[evGW0] Zn3(BO3)2 (space group R3c): calculated band gap = 5.97 eV
[HSE06] ordered W0.5Mo0.5Te2 (space group P-6m2): calculated band gap = 1.20 eV
[HSE06] BeMg3Te4 (space group Pmn21): calculated band gap = 3.34 eV
[DD-RSH-CAM with spin-orbit coupling] Al2GaInSb4 (space group I-42m): calculated band gap = 1.17 eV
[r2SCAN] CsBaSr2Ge4 (space group Pmmn): calculated band gap = 0.00 eV
[HSE06] BaCsI3 (space group Pnma): calculated band gap = 5.11 eV
[r2SCAN+rVV10] AgCuMgSiTe4 (space group I-4): calculated band gap = 1.00 eV
[HSE06] Li16O9 (space group I4/mmm): calculated band gap = 5.28 eV
[HSE06] Ga11Cs27Te10 (space group P3): calculated band gap = 0.36 eV
[HSE06] Y2Cs3I9 (space group R-3c): calculated band gap = 3.91 eV
[HSE06] BaV2TeO8 (space group P21/c): calculated band gap = 3.89 eV
[r2SCAN+U+rVV10] Cu3Si4O10(OH)2 (space group P-1): calculated band gap = 2.33 eV
[HSE06] Zn3RaSe4 (space group P3121): calculated band gap = 2.22 eV
[HSE06] Hf2ScNaS6 (space group P-31m): calculated band gap = 2.31 eV
[HSE06] CuMgGa2Si3BN8 (space group Pc): calculated band gap = 3.61 eV
[HSE06] pyrochlore PTO: calculated band gap = 0.00 eV
[GW (G₀W₀@r2SCAN)] In7ScO12 (space group R-3), start: r²SCAN: calculated band gap = 3.37 eV
[HSE06] Ga3Te2Se (space group Cm): calculated band gap = 1.15 eV [experiment: Ga3Te2Se (alloy, C2/m): band gap = 1.78 eV (nanostructure, room-temperature photoluminescence)]
[HSE06] MgSrSi2O6 (space group C2/c): calculated band gap = 6.87 eV
[HSE06] Na2Ge2O5 (sodium digermanate) (space group P21/c): calculated band gap = 4.93 eV
[HSE06] OsSeS (space group P213): calculated band gap = 0.88 eV
[HSE06] Sn3Cd4PbLi8Te16 (space group P-4m2): calculated band gap = 0.96 eV
[r2SCAN] SnCoMgO4 (space group Imma): calculated band gap = 1.28 eV
[r2SCAN] Ga3Ba2TlTe2Se6 (space group P2/m): calculated band gap = 1.00 eV